## AsIn3PSb in Cm
GGA-PBE results
heat of formation: -0.18 eV per atom

## monoclinic O2Zr in P2_1/c
RPBE results
remark: doubtful: it includes the strain energy of another functional's geometry
heat of formation: -3.32 eV per atom
measured: formation enthalpy = -263.04 kcal/mol (α, monoclinic, single crystal, 298.15 K)

## beta-LiPb
PET-OMat-S (machine-learned potential) results
heat of formation: -0.29 eV per atom
measured: formation enthalpy = -61.2 kJ/mol (β-brass type, 298 K)

## ClGaTe in Pnnm
PBE+D3(BJ) results
heat of formation: -0.75 eV per atom

## I4S3Sb4Se in Pm
PET-MAD-S 1.6+D3(BJ) (machine-learned potential) results
heat of formation: -0.52 eV per atom

## GeSiN2 in I-42d
PET-OMat-S (machine-learned potential) results
heat of formation: -0.25 eV per atom

## intermetallic Pd2Ga in Pnma
PET-OMAD-S (machine-learned potential) results
heat of formation: -0.67 eV per atom
measured: formation enthalpy = -193 kJ/mol (give or take 0.021, by high-temperature direct synthesis calorimetry)

## GeSb2Se2Te2 in R3m
rVV10 results
heat of formation: -0.17 eV per atom

## VNiSi (vanadium nickel silicide) in F-43m
PET-OMat-S (machine-learned potential) results
heat of formation: -0.36 eV per atom

## GeN4Si2 in Pm
PET-OMat-S (machine-learned potential) results
heat of formation: -0.79 eV per atom

## intermetallic Nb5V2 in C2/m
PET-OMat-S (machine-learned potential) results
heat of formation: 0.06 eV per atom

## hexagonal Si2W in P6_222
GGA-PBEsol results
heat of formation: -0.38 eV per atom
measured: Si2W (I4/mmm): formation enthalpy = -22.4 kcal/mol (298 K)

## CdPbSSe in I-4m2
r²SCAN results
heat of formation: -0.61 eV per atom

## AlFe2O4 spinel in Fd-3m
GGA-PBE results
remark: doubtful: it includes the strain energy of another functional's geometry
heat of formation: -1.79 eV per atom

## BaPSe3 in P2_1/c
vdW-DF-cx results
remark: doubtful: it includes the strain energy of another functional's geometry
heat of formation: -1.10 eV per atom

## In3GaS4 (indium gallium sulfide) in Pm
WC results
remark: doubtful: it includes the strain energy of another functional's geometry
heat of formation: -0.54 eV per atom

## ScGaBi2O6 in R3
GGA-PBEsol results
remark: doubtful: it includes the strain energy of another functional's geometry
heat of formation: -1.98 eV per atom

## In2TeSe in P3m1
rev-vdW-DF2 results
heat of formation: -0.38 eV per atom

## TiVSi4 (titanium vanadium silicide) in Amm2
GGA-PBEsol results
heat of formation: -0.51 eV per atom

## AlB3N2P2 in Imm2
GGA-PBE results
heat of formation: -0.27 eV per atom

## BrCY in C2/m
vdW-DF-cx results
heat of formation: -1.33 eV per atom

## BaSnF4 (barium tin fluoride) in P4/nmm
RPBE+D3 results
remark: doubtful: it includes the strain energy of another functional's geometry
heat of formation: -3.06 eV per atom

## GaAlO3 (gallium aluminum oxide) in R3c
PBE+D3(BJ) results
remark: doubtful: it includes the strain energy of another functional's geometry
heat of formation: -2.45 eV per atom

## AgCu2Sn in Ama2
PET-OMat-S (machine-learned potential) results
heat of formation: 0.05 eV per atom